Computed values

- zirconium(IV) silicate (P-421m): DFT (PBE) second-order elastic constant C11 278.1 GPa, second-order elastic constant C12 145.3 GPa, second-order elastic constant C13 143.6 GPa, second-order elastic constant C33 522.1 GPa
- La2PbHfO6 (R-3), +1.5% biaxial strain in the (0001) plane: PET-MAD-S 1.6 (machine-learned potential) strain energy 5.967 meV atom⁻¹, mean in-plane stress σ_∥ (positive = tensile) 3.902 GPa
- BaCaTi2O6 (Pm), at a pressure of 8 GPa: DFT (PBEsol) mean atomic volume 11.6 Å3/atom
- HgZnSe2 (P3m1), uniaxial [1-100] strain of +2.4%, laterally clamped: Stillinger-Weber (force field) strain energy 4.463 meV atom⁻¹, uniaxial normal stress (compression negative) 2.329 GPa
- hexagonal-diamond germanium, relaxed from the hexagonal diamond structure: DFT-LDA bulk modulus B_0 74 GPa; vs experimental value: Ge (diamond cubic, Fd-3m): bulk modulus 77 GPa
- Cu4VO4 (I-4): DFT (PBE) (remark: doubtful: it includes the strain energy of another functional's geometry) E_f -0.99 eV per atom
- fcc cobalt metal: CHGNet 0.3.0 (machine-learned potential) mean atomic volume 10.8 Å3/atom; vs experimental value: volume 11.13 Å³/atom (291 K, diffraction)
- CaZn2O3 (C2): DFT (PBEsol) (remark: doubtful) harmonic mean of the directional hole effective masses 2.115 m_0
- MnCdB4H16 (Cmm2): WC largest local spin magnetic moment μ_spin 4.332 Bohr magnetons
- Ca2TaSnO6 (P4/mmm), at a pressure of 5 GPa: DFT (PBE) DOS within ~0.2 eV of E_F 0.393 states/eV per atom
- Al3P2As (Imm2): PBE+D4 (remark: without LO-TO splitting) highest Γ-point phonon frequency 443 cm⁻¹
- WSSe, nanosheet: HSEsol (remark: doubtful) electron affinity 3.87 eV
- Cd3MnTe4 (Pmm2): r2SCAN meta-GGA E_f -0.58 eV per atom
- InAl3O6 (R-3): SevenNet-l3i5 (machine-learned potential) second-order elastic constant C44 68.79 GPa, VRH Poisson's ratio 0.256, polycrystalline longitudinal sound velocity 8.049 km s⁻¹, shear sound speed (polycrystalline) 4.613 km s⁻¹, Debye temperature Θ_D from the average sound velocity 699.6 K
- ScTiBiAlO6 (R3), under biaxial strain of -0.8% in the (0001) plane: CHGNet 0.3.0 (machine-learned potential) strain energy 1.023 meV atom⁻¹, mean in-plane stress σ_∥ (positive = tensile) -1.683 GPa
- perovskite potassium trifluoronickelate, under biaxial strain of +1.5% in the (001) plane: PBE0 (remark: not the ground state) magnetic moment per atom 0.40 μB per atom